formula & symmetry & system & measured & method & computed E$_{gap}$ [eV] \\
\hline
ordered CuGa$_{0.5}$In$_{0.5}$O$_2$ & No. 164 & - & - & GW (G0W0 from PBE) & 1.59 \\
ordered ZnSnAs$_{1.5}$P$_{0.5}$ & No. 5 & - & - & HSE06 & 0.92 \\
Hf$_2$ZrSiC$_4$ & No. 156 & P3m1 order with 30% unlike pairs & - & HLE17 & 1.49 \\
corundum-type vanadium sesquioxide & - & - & V2O3 (phase not stated): band gap 0.66 eV (70 K) & mBEEF & 0.00 \\
CsOsBr6 & R-3m & at 1 GPa & - & HSE06 & 1.09 \\
InGa$_4$As$_3$Bi$_2$ & No. 160 & - & - & TM & 0.00 \\
CdMg$_5$Te$_6$ (cadmium magnesium telluride) & No. 156 & - & - & GLLB-SC & 2.96 \\
In2GeS & Pmm2 & - & - & HSE06 & 0.32 \\
Ti2Nb4Mo8AlAg & C2/m & +0.8% uniaxial strain along [100] & - & PBEsol & 0.00 \\
Ag2SiS3 & Cmc21 & - & - & HSE06 & 2.49 \\
ZrTa$_3$C$_4$ (zirconium tantalum carbide) & No. 221 & on the lattice of Ta3MoC4 & - & HSE06 & 0.00 \\
L12 Ni$_3$Ge & - & at 9 GPa & - & PBEsol+DMFT & 0.00 \\
ordered HgSe$_{0.2}$Te$_{0.8}$ & No. 119 & on the lattice of Cd5SeTe4 & - & PBEsol & 0.00 \\
SrPb$_4$Se$_4$S & No. 71 & -2% biaxial strain in the (100) plane & - & AM05 & 0.80 \\
YZrN$_2$ (yttrium zirconium nitride) & No. 123 & - & - & AM05 & 0.00 \\
V$_6$O (vanadium oxide) & No. 162 & - & - & r²SCAN & 0.00 \\
CH$_4$N$_2$S (thiourea) & No. 113 & - & - & HSE12s & 5.00 \\
TaVIr10 & Imm2 & - & - & r²SCAN & 0.00 \\
ordered GaTe$_{0.5}$Se$_{0.5}$ & No. 164 & P-3m1 order with 0% unlike pairs & GaTe0.5Se0.5 (alloy, monoclinic, C2/m): band gap 1.8 eV (nanostructure, photoluminescence) & r2SCAN0 & 2.18 \\
GaB$_2$N$_2$P & No. 156 & - & - & PBEsol & 0.29 \\
Hf2V3Rh & R-3m & +1% biaxial strain in the (0001) plane & - & vdW-DF2 & 0.00 \\
Cu$_2$Ni$_3$Sn$_2$ intermetallic & No. 8 & +4.5% shear strain between [100] and [010] & - & HSE06 & 0.00 \\
AgCuIn4 & C2/m & - & - & HSE06 & 0.00 \\
CoSb2-type iridium pernitride & - & +0.5% uniaxial strain along [010] & - & HSE06 & 1.09 \\
Ni3Pt4Cu & P4/mmm & +3% uniaxial strain along [001] & - & HSE06 & 0.00 \\
Sr$_2$Nb$_2$O$_7$ (strontium pyroniobate) & No. 36 & -1% uniaxial strain along [100] & unstrained Sr2Nb2O7 ((110) layered perovskite, Cmc21): band gap 4.1 eV & TM & 2.89 \\
Sr$_3$Bi$_2$ (tristrontium dibismuthide) & No. 167 & - & - & HSE06 & 1.10 \\
Ag$_3$AsS$_4$ (silver thioarsenate) & No. 31 & +1% biaxial strain in the (100) plane & - & HSE06 & 1.67 \\
In$_3$Au$_2$P$_5$ (indium gold phosphide) & No. 123 & - & - & HSE06 & 0.00 \\
Si$_3$As$_4$ & No. 215 & - & - & PBE0 & 1.65 \\
Ag$_2$ZnSiS$_4$ & No. 82 & - & Ag2ZnSiS4 (Pc): optical gap 3.28 eV & PBEsol & 1.58 \\
Nb$_2$GaC (niobium gallium carbide) & No. 166 & - & - & r²SCAN & 0.00 \\